Calculated properties

HgMg<sub>2</sub>Te<sub>3</sub> (P3m1) / PET-OMat-S (machine-learned potential) / wavenumber of the lowest-lying optical phonon at the Brillouin zone centre (negative if imaginary): 23.62 cm-1
Ge6SSe3Te2 (Cm) / RPBE / calculated smallest direct gap: 0.664 eV
TlInTe5 (C2) / PBE+D3(BJ) (remark: doubtful: the gap is so narrow that the bands may be inverted) / directionally averaged hole effective mass (harmonic mean): 0.204 m_e
AlGaO<sub>3</sub> (R-3), -3% biaxial strain in the (0001) plane / HSE06@PBE / calculated smallest direct gap: 6.416 eV; vs observed: AlGaO3 (alloy, R-3c): band gap = 6.45 eV (film, XPS energy-loss onset)
cubic perovskite CsCaBr<sub>3</sub> / PET-OMat-S (machine-learned potential) / cell volume per atom: 38.5 Å³/atom
TlMnLaMoO<sub>6</sub> (F-43m), on the lattice of TlMgLaMoO6 / LDA / average DOS within approximately ±0.2 eV of the Fermi level: 0.343 states/eV per atom / spin polarization near E<sub>F</sub>: 10.31 % / max. atomic spin moment m<sub>s</sub>: 3.949 μB
GaAl7N8 (Cm), at 2.5 GPa / PBEsol / electron band mass: 0.30 m_e
baddeleyite-type TiO<sub>2</sub> (P2<sub>1</sub>/c) / PBE / cell volume per atom: 10.0 Å³/atom; vs observed: volume = 8.68 Å³/atom (diffraction)
Ba<sub>2</sub>YInSe<sub>5</sub> (Cmc2<sub>1</sub>), +0.5% biaxial strain in the (001) plane / LDA / electron band mass: 0.19 m_e
ordered Sn<sub>0.1</sub>Si<sub>0.9</sub> (Imm2) / PET-OMAD-S (machine-learned potential) / arithmetic mean of the Voigt and Reuss shear moduli: 43.02 GPa / modulus of elasticity (Hill average): 109.6 GPa / Poisson's ratio (Hill): 0.273 / H<sub>V</sub> (empirical estimate): 6.496 GPa / v<sub>L</sub> (polycrystal): 6.885 km s⁻¹ / v<sub>t</sub> (polycrystal): 3.845 km s⁻¹
ScAl3C3 (P63/mmc), +1% uniaxial strain along [0001] / r2SCAN / elastic strain energy: 1.072 meV per atom / uniaxial tensile stress (negative in compression): 3.067 GPa
WMo2 (Fmmm), -1.5% biaxial strain in the (001) plane / EAM (force field) / wavenumber of the lowest-lying optical phonon at the Brillouin zone centre (negative if imaginary): 119.9 cm-1
Tl<sub>2</sub>InSbS<sub>4</sub> (P-42c) / LDA / cell volume per atom: 25.9 Å³/atom
AlBNP (Cm) / r2SCAN / shortest center-to-vertex distance in the B coordination polyhedron: 1.575 angstrom / longest B bond length in the first coordination shell: 1.967 angstrom
SiSe<sub>2</sub> (P3<sub>1</sub>21) / GW (G₀W₀@PBEsol) / calculated smallest direct gap: 2.435 eV
BiSbTe<sub>3</sub> (P2/m), +3% uniaxial strain along [010] / vdW-DF-cx (remark: doubtful) / elastic strain energy: 4.082 meV per atom
Ag2As2S3Te3 (Cm) / PBE / mass per unit volume: 4.556 g/cc / average distance from each atom to its closest neighbor: 2.478 angstrom / cell parameter a: 10.93 angstrom / b-axis length: 8.275 angstrom / length of lattice vector c: 8.482 angstrom / β (conventional cell): 126.7 degrees
CuNiCl4 (Cmmm) / AM05 (remark: doubtful: it relaxed to a cell whose proportions differ from the given one's by over 8%) / E<sub>f</sub>: -0.45 eV per atom
Sb<sub>2</sub>Se<sub>2</sub>Te, freestanding sheet, +1.5% uniaxial strain in its plane, at right angles to a shortest lattice vector / r2SCAN / E<sub>vac</sub> − E<sub>CBM</sub>: 4.75 eV
MgAu4S6 (R-3m) / LDA / calculated bandgap energy: 0.00 eV
TiRuO<sub>3</sub> (R3c), at 7.5 GPa / PBE+D2 / calculated bandgap energy: 0.44 eV
A15 Ti<sub>3</sub>Au, -1% biaxial strain in the (001) plane / PBEsol / cell volume per atom: 15.7 Å³/atom; vs observed: unstrained Ti3Au (Pm-3n): volume = 16.54 Å³/atom (diffraction)
ordered Na<sub>0.5</sub>Li<sub>0.5</sub>VO<sub>3</sub> (C2/c), -1% biaxial strain in the (001) plane / PET-OMat-S (machine-learned potential) / elastic strain energy: 0.399 meV per atom / mean biaxial stress (tension positive): -0.464 GPa
VBrCl (Cm), at 1 GPa / PBE+D3(BJ) (remark: doubtful: differences from other cells or methods may come from unequal k-meshes, smearings or other settings) / max. atomic spin moment m<sub>s</sub>: 2.301 μB